Calculated properties

Crystal  Symmetry  System  Functional  Remark  Result  experimental value
InSe  R3m  sheet, 1 layer  r²SCAN+rVV10  -  ionization potential 6.32 eV  -
MoSe4W  P-6m2, #187  antimony substituting for molybdenum (SbMo), 1/4 substitution  rev-vdW-DF2  -  substitution energy 4.65 eV  -
Al2AsGaP2  P3m1, #156  neutral gallium antisite on the arsenic site (GaAs), 24-atom simulation cell  PBEsol  -  mean outward shift of the defect site's first shell of neighbours 0.029 Å; largest shift of a host atom 0.122 Å  -
body-centered cubic Ta  -  -  vdW-DF-cx  -  bulk modulus 209 GPa  bulk modulus 200 GPa (bcc)
LiZnP  F-43m  -  PBEsol+D3  -  volume 15.0 Å³ per atom  volume 16.08 Å³/atom (diffraction)
GeO4Si  C2, #5  -  PBEsol  doubtful  hole mass (harmonic mean over directions) 5.013 m_e  -
MoReSe4  Cm, #8  two-dimensional crystal, 1-layer  PBE+D3(BJ)  -  density of states within about 0.2 eV of the Fermi level 0.429 states/eV per atom  -
CuS2Zn(0 1 0) slab  Pmc2_1, #26  d_slab = 6.5 Å  PBE+D3  -  density of states within about 0.2 eV of the Fermi level 0.905 states/eV per atom  -
TaNb2C3  I4/mmm  (001) surface, 13.4 Å film  PBE  -  mean distance to the nearest neighbour 2.181 Å; distance between the film's outermost nuclei 11.27 Å; shortest distance between two atoms 2.080 Å  -
As2Ge2Te5  P-3m1, #164  neutral tellurium-site vacancy (VTe) (next to 3 As), 36-atom supercell, elemental reference states  MACE-MPA-0 (machine-learned potential)  doubtful: it includes the strain energy of another functional's geometry  defect formation energy 1.15 eV  -
B2Co2Y  I4/mmm, #139  -  PBE  -  volume 11.8 Å³ per atom  volume 11.84 Å³/atom (diffraction)
AlSe  C2/m  -  PBEsol+D3(BJ)  -  hole mass (harmonic mean over directions) 0.444 m_e  -
AsCsFe2Si  I4mm, #107  -  PBEsol  -  density of states within about 0.4 eV of the Fermi level 0.812 states/eV per atom; spin polarisation near the Fermi level -62.36 %; largest spin moment on one atom 1.333 μB  -
Ga3PAsSb  P3m1  neutral As-on-P antisite, 24-atom cell, from the pure elements  LDA  -  defect formation energy 0.05 eV  -
Mo2Nb2W(0001) slab  R-3m, #166  d_slab = 4.6 Å  r2SCAN  -  computed band gap 0.00 eV  -
GaAlPSb  R3m  neutral Al vacancy, under -2.25% of biaxial strain in the (0001) plane (on the ordered crystal's own axes), 28-atom cell  PBEsol  -  mean outward shift of the defect site's first shell of neighbours -0.388 Å; largest shift of a host atom 0.473 Å  -
Al2B2P3N  Pm  -  SCAN  doubtful: it includes the strain energy of another functional's geometry  energy of mixing from AlBN2 and AlBP2 in the Pmc21 structure 164.9 meV/atom  -
Al3P2As  P1  Se substituting for As (site 1 of 2), 1 in 4  PBE  -  substitution energy 0.34 eV  -
ZrGeO4  I41/a  (001) surface, 5.3 Å film  vdW-DF-cx  doubtful: it includes the strain energy of another functional's geometry  surface energy 1.34 J/m²  -
Hf2ZrS3Se3  Cm  sheet, 2 layers  HSE06@PBE  -  ionization potential 6.21 eV  -
GeSi3  R3m, #160  neutral germanium-site vacancy (VGe), biaxial ε∥ = +1.5% in (0001) ({111} in cubic indices), 28 atoms/cell  PBE  doubtful  net spin moment of the cell 0.222 μB; largest spin moment on one atom 0.057 μB  -
CGeSiSn  R3m, #160  at a (0001) biaxial strain of -2%, indices referred to the ordered structure's axes  PBE  -  lattice constant a 3.695 Å; lattice constant c 18.70 Å  -
BiSbSe2Te  -  neutral Se vacancy (next to 1 Bi and 2 Sb) in a sheet, 20-atom cell  LDA  -  ionization potential 5.06 eV  -
NaTh3  Pm-3m, #221  neutral sodium-site vacancy (VNa), 32-atom simulation cell  r2SCAN  -  mean outward shift of the defect site's first shell of neighbours -0.071 Å; largest shift of a host atom 0.071 Å  -
fcc Ni  -  -  LDA  -  net moment 0.60 μB per atom  saturation moment per atom 0.606 μB (fcc, 0 K)
Al3Cu2  I4/mmm, #139  silicon substituting for aluminum (SiAl) (next to 8 Al and 4 Cu), 1/15 substitution  r2SCAN  -  density of states within about 0.4 eV of the Fermi level 0.306 states/eV per atom  -
pyrite-type F2Mg(0 0 1) slab  -  d_slab = 9.9 Å  PBEsol  -  ionization potential 8.26 eV  -
Al2C2Hf3Ti  P3m1, #156  zirconium substituting for titanium (ZrTi), 1/4 substitution  r2SCAN  -  density of states within about 0.4 eV of the Fermi level 0.308 states/eV per atom  -
Co2S4Zn  I4_1/amd, #141  antimony substituting for zinc (SbZn), 1/4 substitution  PBEsol  -  lattice constant a 6.803 Å; lattice constant c 9.586 Å; mean distance from the doped site to its 4 nearest neighbours 2.523 Å; change in volume per atom 3.920 %  -
AgInY  I4mm, #107  -  PET-OMat-S (machine-learned potential)  -  bulk modulus 60 GPa  -
SnSi7  P-4m2  Ga substituting for Si (site 3 of 4), 1 in 28  r2SCAN  doubtful: it includes the strain energy of another functional's geometry  substitution energy 0.43 eV  -
As2GaIn2Sb  Cm, #8  neutral gallium-site vacancy (VGa), 30-atom supercell, elemental reference states  LDA  doubtful: it includes the strain energy of another functional's geometry  defect formation energy 3.12 eV  -